r2SCAN predicts that SnGe5Si2 in P3m1 has a density of states within about 0.4 eV of the Fermi level of 0.066 states/eV per atom. PBE+SOC predicts that Cl incorporated on the S sublattice (ClS) (site 4 of 5) in trigonal ordered NbS$_{1.25}$Se$_{0.75}$ in P3m1 (20% Cl substitution) (remark: doubtful: the average over energy may be far from the value at the Fermi level itself, and can even change the other way) has a density of states within about 0.4 eV of the Fermi level of 0.539 states/eV per atom. r²SCAN+rVV10 predicts that rhombohedral boron nitride has a volume of 8.7 Å³/atom. Experiment gives BN (F-43m) a volume of 5.91 Å³/atom (diffraction). PBEsol gives a (11$\bar{2}$0)-oriented trigonal InBPAs surface in P3m1 (5.6 Å thick film) (remark: doubtful) a density of states within about 0.2 eV of the Fermi level of 0.159 states/eV per atom. PBE predicts that the (001) surface of LaNbO4 in I41/a (14.7 Å film) has an electron affinity of 2.96 eV. PBE predicts that Sb incorporated on the S sublattice (SbS) (site 4 of 4) in orthorhombic ordered W$_{0.25}$Mo$_{0.75}$S$_{2}$ in Pmm2 (1 out of 16) (remark: doubtful: the moment doesn't fit the electron count, so bands are partly filled on this k-mesh) has a net spin moment of the cell of 0.859 μB and a largest spin moment on one atom of 0.233 μB. r2SCAN gives orthorhombic MnLi$_{2}$Na$_{4}$BrCl$_{7}$ in Pmm2 (large pair separation) a calculated widest gap near the Fermi level of 3.687 eV and a calculated gap between filled and empty levels of 3.687 eV. LDA gives monoclinic ordered W$_{0.5}$Mo$_{0.5}$O$_{2}$ in Cm (remark: doubtful: it includes the strain energy of another functional's geometry) a formation energy of -2.36 eV/atom. r2SCAN gives tetragonal Pt$_{2}$RbCs$_{3}$Cl$_{12}$ in P$\bar{4}$m2 (remark: doubtful) an electron effective mass of 0.88 m_e. r²SCAN+D4 predicts that a sheet of Bi2Sb2SeTe5 has a calculated widest gap near the Fermi level of 0.885 eV and a calculated gap between filled and empty levels of 0.885 eV. rigid-ion Morse (force field) predicts that tetragonal ordered Mg$_{0.75}$Zn$_{0.25}$O in P4/mmm has a volume of 9.4 Å³/atom. MACE-MPA-0 (machine-learned potential) predicts that the neutral Li vacancy (VLi) (site 2 of 2) in rhombohedral NbTaLi$_{2}$O$_{6}$ in R3 (pure-element reservoirs, 40-atom supercell) has a formation energy of 4.08 eV. PBEsol gives monoclinic Al (aluminum) in C2/m a density of states within about 0.4 eV of the Fermi level of 0.407 states/eV per atom. PBEsol predicts that Cl incorporated on the O sublattice (ClO) (next to 1 Ti) in tetragonal PTO (1 out of 18) has a lattice constant a of 3.867 Å, a lattice constant c of 4.500 Å, a mean distance from the doped site to its nearest neighbour of 2.399 Å and a change in volume per atom of 6.354 %. PBE gives the (100) surface of Ti2NiSn in Ama2 (9.1 Å film) a surface energy of 1.23 J/m2. HSE06@PBE predicts that the (110) surface of MgZnO2 in P4/mmm (10.6 Å film) has an electron affinity of 2.85 eV.